Simulation summary

Experiment gives NaBrO3 (P213) an optical gap of 4.85 eV (single crystal, fundamental absorption, indirect transitions, optical absorption). PBE0 gives cubic NaBrO₃ (space group P2₁3) a calculated bandgap energy of 7.34 eV.
G₀W₀@r2SCAN, plus r2SCAN's shift by spin-orbit coupling predicts that orthorhombic BaLa₂In₂Se₇ (space group Pbam) (on the r2SCAN+rVV10 structure) has a calculated bandgap energy of 1.82 eV.
In the lab, WSe2 (P63/mmc) shows a band gap of 1.23 eV. DD-r2SCANH with spin-orbit coupling gives 2H-WSe2 (space group P63/mmc) (on the r2SCAN+rVV10 structure) a calculated bandgap energy of 1.43 eV.
When InSb2Se4Br (C2/m) is measured, the band gap is 1.35 eV (UV-vis diffuse reflectance). DFT-r2SCAN predicts that monoclinic InSb₂Se₄Br (space group C2/m) has a calculated bandgap energy of 1.32 eV.
In experiments on ZnTa2O6 (Pbcn), the band gap is 4.36 eV. r2SCANh gives ZnTa2O6 (space group P42/mnm) a calculated bandgap energy of 4.31 eV.
Experimentally, SrGa2O4 (phase not stated) has an optical gap of 4.7 eV (optical absorption). r2SCANh predicts that SrGa2O4 (space group P21/c) has a calculated bandgap energy of 4.75 eV.
HSE06+D3 gives perovskite KMgF3 (space group Pm-3m) a calculated bandgap energy of 9.74 eV.
r2SCAN+D3 gives calcite-type FeBO₃ (space group R3̄c) (remark: D3 may have made this false) a calculated bandgap energy of 1.76 eV.
Experiment gives ZrW2O8 (P213) an optical gap of 4.0 eV (at an unstated temperature). DFT-HSE06 gives ZrW2O8 (space group P213) a calculated bandgap energy of 5.25 eV.
Measurements on Ba2YInSe5 (Cmc21) find a band gap of 2.31 eV (powder, diffuse reflectance). PBE0 predicts that orthorhombic Ba₂YInSe₅ (space group Cmc2₁) (on the r2SCAN+rVV10 structure) has a calculated bandgap energy of 2.69 eV.
r2SCANh predicts that monoclinic Ba(IO₃)₂·H₂O (space group C2/c) has a calculated bandgap energy of 5.13 eV.
Experimentally, K2FeGe3Se8 (P21) has a band gap of 1.95 eV (monoclinic). LAK predicts that monoclinic K₂FeGe₃Se₈ (space group P2₁) has a calculated bandgap energy of 0.70 eV.
In the lab, CsGdCdSe3 (Cmcm) shows a band gap of 2.54 eV (single crystal, (001) face). DFT-HSE06 gives orthorhombic CsGdCdSe₃ (space group Cmcm) (on the r2SCAN+rVV10 structure) a calculated bandgap energy of 3.11 eV.
DFT-HSE06 gives monoclinic LuCd₄O(BO₃)₃ (space group Cm) a calculated bandgap energy of 3.70 eV.
vdW-DF3-opt2 predicts that tetragonal LiOH (space group P4/nmm) has a calculated bandgap energy of 4.13 eV.
Experiment gives BeTe (F-43m) a band gap of 2.8 eV. r2SCANh gives B3 BeTe (on the r2SCAN structure) a calculated bandgap energy of 2.84 eV.
PBE0 predicts that orthorhombic LaFeO3 (space group Pnma) has a calculated bandgap energy of 4.40 eV.
optB86b-vdW gives monoclinic Tl₂CeP₂S₇ (space group P2₁/c) a calculated bandgap energy of 0.14 eV.
PBE0 gives pyrite-type MnSe₂ (space group Pa3̄) a calculated bandgap energy of 2.42 eV.
Experiment gives KPb2Cl5 (P21/c) a band gap of 4.79 eV (monoclinic). vdW-DF2 gives KPb2Cl5 (space group P21/c) a calculated bandgap energy of 3.52 eV.
Experimentally, NaH3Se2O6 (P21/c) has an optical gap of 4.95 eV (α, single crystal, 293 K, optical absorption edge). HISS predicts that monoclinic NaH₃Se₂O₆ (space group P2₁/c) (on the r2SCAN structure) has a calculated bandgap energy of 6.54 eV.
Experimentally, Ba5(BO3)3F (Pnma) has an optical gap of 5.3 eV (orthorhombic, Sr5(BO3)3F type, single crystal, 300 K, optical absorption). HSEsol gives orthorhombic Ba₅(BO₃)₃F (space group Pnma) a calculated bandgap energy of 5.65 eV.
B3LYP gives BaV2O6·H2O (space group P212121) (on the r2SCAN structure) (remark: it relaxed far from the starting structure) a calculated bandgap energy of 5.01 eV.
Experiment gives PrLuSe3 (Cmcm) an optical gap of 1.56 eV (at an unstated temperature, by diffuse reflectance). DFT-HSE06 predicts that orthorhombic PrLuSe₃ (space group Cmcm) (on the r2SCAN+rVV10 structure) (remark: 4f levels left out) has a calculated bandgap energy of 1.03 eV.